Computed values

In experiments on PbVO3Cl (Pnma), a = 10.03, b = 5.273, c = 7.173 Å (295 K, powder X-ray diffraction, on the paper's own axes). According to HSE06 hybrid DFT, PbVO3Cl (space group Pnma) has a unit cell dimension a of 10.524 Å, a b of 5.261 Å and a lattice parameter c of 7.447 Å. According to rVV10, GdIn3 (space group Pm-3m) has a heat of formation of -0.4 eV atom⁻¹. In the lab, CrCl3 (hexagonal) shows an ordered moment of 2.7 μB (for Cr, neutron diffraction). According to PBE+U, CrCl3 (space group C2/m) has a m_spin(Cr) of 2.82 Bohr magnetons. As measured, Mo (Im-3m) has a volume of 15.57 Å³/atom (diffraction). At the r2SCAN meta-GGA level, Mo (space group Im-3m) shows an average volume per atom of 16 Å³ per atom. Experimentally, PdS2 (Pbca) has a formation enthalpy of -19.4 kcal/mol, or -0.28 eV/atom (298 K). According to r²SCANh, orthorhombic palladium disulfide has a heat of formation of -0.4 eV atom⁻¹. At the r2SCAN meta-GGA level, CsCl-type PdAl shows an average volume per atom of 14 Å³ per atom. According to rVV10, Co3O4 (space group Fd-3m) has a C33 of 293 GPa, a C44 of 90.7 GPa and a C66 of 90.7 GPa. When CaSi2O5 (C2/c) is measured, the bulk modulus is 178.2 GPa (titanite structure, A2/a, isothermal, high-pressure phase, K' fixed at 4, high-pressure X-ray diffraction). At the revTPSS, Reuss's bound, as under hydrostatic pressure level, titanite-type CaSi2O5 (space group C2/c) shows an incompressibility of 163 GPa. Experimentally, CuGeO3 (dehydrated dioptase type, R-3) has a band gap of 3.47 eV (powder, 300 K, UV-VIS reflectance). At the DFT (PBEsol) level, orthorhombic CuGeO3 (space group Pmma) shows a theoretical minimum direct band gap of 0.93 eV. Experimentally, AgBr (Fm-3m) has a = 5.78 Å (cubic). At the BLYP level, rock-salt silver(I) bromide shows a unit cell dimension a of 6.008 Å. According to r2SCAN meta-GGA, rhombohedral LiSn2As2 (space group R-3m) has an average volume per atom of 24 Å³ per atom. As measured, MnAs (P63/mmc) has a saturation moment per atom of 1.7 μB (hexagonal NiAs-type, single crystal, 0 K, magnetization). According to r2SCAN meta-GGA, α-MnAs (space group P63/mmc) has a net magnetization of 1.8 Bohr magnetons per atom. At the DD-RSH-CAM with spin-orbit coupling level, hexagonal potassium nonahydridorhenate(VII) (space group P-62m) (on the r2SCAN structure) shows a theoretical minimum direct band gap of 8.36 eV. When LaAg (Pm-3m) is measured, the C44 is 20.9 GPa (270 K, elastic constant measurement). At the MS2 level, CsCl-type LaAg (space group Pm-3m) shows a C33 of 66.6 GPa, a C44 of 24.2 GPa and a C66 of 24.2 GPa. As measured, SrMg3SiN4 (I41/a) has an optical gap of 3.9 eV (tetragonal, UCr4C4-type). At the r²SCAN with independent particles and HSE06's gap, where absorption reaches 1 per μm level, tetragonal SrMg3SiN4 (space group I4_1/a) (on the r2SCAN structure) (remark: by direct transitions alone, 0.54 eV above the indirect gap) shows a theoretical optical gap of 4.30 eV. Experimentally, Y (P63/mmc) has a volume of 33.01 Å³/atom (diffraction). At the r²SCAN+D4 level, hcp Y (space group P63/mmc) shows an average volume per atom of 33 Å³ per atom. When YRh (Pm-3m) is measured, a = 3.41 Å (CsCl type, 298 K). According to BLYP, CsCl-type YRh has a unit cell dimension a of 3.483 Å. Experiment gives LaScO3 (Pnma) a band gap of 6.0 eV (onset of optical conductivity). At the r²SCAN0 level, orthorhombic lanthanum scandate (space group Pnma) (on the r2SCAN structure) shows a theoretical bandgap energy of 7.0 eV. According to vdW-DF2, monoclinic lead chromate has a modulus of elasticity in shear (isotropic) of 18.6 GPa, an isotropic Young's modulus of 48.8 GPa, a Poisson coefficient ν in the isotropic approximation of 0.311, a C11 of 92.0 GPa, a C12 of 19.0 GPa and a C13 of 26.1 GPa. Measurements on Ni2TiSn (Fm-3m) find a formation enthalpy of -187 kJ/mol (298 K, direct reaction calorimetry). According to RPA, full-Heusler Ni2TiSn (on the r2SCAN structure) (remark: from hcp Ti and white Sn) has a heat of formation of -0.5 eV atom⁻¹. At the HSE06 hybrid DFT level, orthorhombic Rh2Si (space group Pnma) shows an average volume per atom of 13 Å³ per atom. According to r²SCAN+U, rhombohedral YbFe2O4 (space group R-3m) has a net magnetization of 0.0 Bohr magnetons per atom. Experiment gives TiAg (P4/mmm) a volume of 17.17 Å³/atom (diffraction). According to B3LYP, B11 TiAg (space group P4/nmm) has an average volume per atom of 18 Å³ per atom. According to vdW-DF2, hexagonal Ti2InC (space group P6_3/mmc) has an average volume per atom of 16 Å³ per atom.